Simulation summary

crystal & symmetry & method & volume [Å³/atom] & measured \\
\hline
TiMg$_{7}$O$_{9}$ & P312 & HSE06 & 9.7 & - \\
BaHf(BO3)2 & R-3c & r2SCAN & 13.0 & BaHf(BO3)2 (R3c): volume = 13.00 Å³/atom (295 K, diffraction) \\
Sn$_{5}$Sc$_{2}$O$_{13}$ & P$\bar{1}$ & HSE06 & 12.1 & - \\
Mg$_{2}$Gd$_{2}$CaSi$_{3}$O$_{12}$ & I4$_{1}$/acd & r2SCAN & 11.2 & - \\